According to GFN1-xTB (tight binding), Pd (Fm-3m) has a volume per atom of 15.8 Å³ per atom. As measured, it has a volume of 14.71 Å³/atom (diffraction).
At the DFT-PBE level, W₃TaO₈ (Cmmm, No. 65) shows a density of states within about 0.4 eV of the Fermi energy of 0.371 states/eV per atom.